Simulation summary

Al2B6N5P3 (P3m1, No. 156) (+1% uniaxial strain along [1-100]) was studied in PBEsol, where its reflectivity at 589 nm equals 23.63 %, its n(589 nm) equals 2.891, its imaginary refractive index (589 nm) equals 0.042, its n(193 nm) equals 3.059 and its imaginary refractive index (193 nm) equals 1.538.

Within rVV10, TiWMoSe6 (P3m1, No. 156) is found to have a compression modulus of 47 GPa.

W2InC (P63/mmc, No. 194) was studied in PET-OMat-S (machine-learned potential) (remark: without LO-TO splitting), where its top zone-centre optical mode equals 590 1/cm.

Experimentally, Fe2AlB2 (Cmmm) has a net moment of 0.48 μB/atom (at 2 K, by magnetometry, on a single crystal). Within r2SCAN, Fe2AlB2 (Cmmm) (+3.6% uniaxial strain along [100]) is found to have a magnetic moment of 0.59 μB per atom.

Within PET-OMat-S (machine-learned potential), Nb2P (Pnma) is found to have a shear modulus (VRH average) of 88.05 GPa, a Hill-averaged Young's modulus of 229.5 GPa, a ν_H of 0.303, a polycrystalline P-wave velocity of 6.459 km s⁻¹, a polycrystalline shear wave velocity of 3.432 km s⁻¹ and a θ_D^el of 452.6 K.

Within rVV10, ZrSnSSe3 (Cm, No. 8) (+0.8% biaxial strain in the (100) plane) is found to have a volume of 26.3 Å3/atom.

Within PBEsol, In4AlN3As2 (Cm, No. 8) (+2% uniaxial strain along [010]) is found to have a volume of 18.4 Å3/atom.

MnFeCoNi9 (P4mm, No. 99) was studied in r2SCAN, where its magnetic moment equals 1.23 μB per atom.

Cd2Mg4S3Se3 (P3m1, No. 156) was studied in HSE06, where its volume equals 25.3 Å3/atom.

Bi2WO6 (C2/m, No. 12) (-3% biaxial strain in the (100) plane) was studied in DD-RSH-CAM, where its calculated lowest direct bandgap equals 3.509 eV.

Measurements on VCo2Ga (Fm-3m) find a saturation moment per atom of 0.48 μB. Within PBEsol, VCo2Ga (P4/mmm) (P4/mmm order with 33% unlike pairs) is found to have a magnetic moment of 0.52 μB per atom.

Within r2SCAN, Cu2TeSe6 (P-31m, No. 162) (on the lattice of Pd2TeSe6) (remark: doubtful) is found to have a density of states within about 0.2 eV of the Fermi energy of 0.661 states/eV per atom.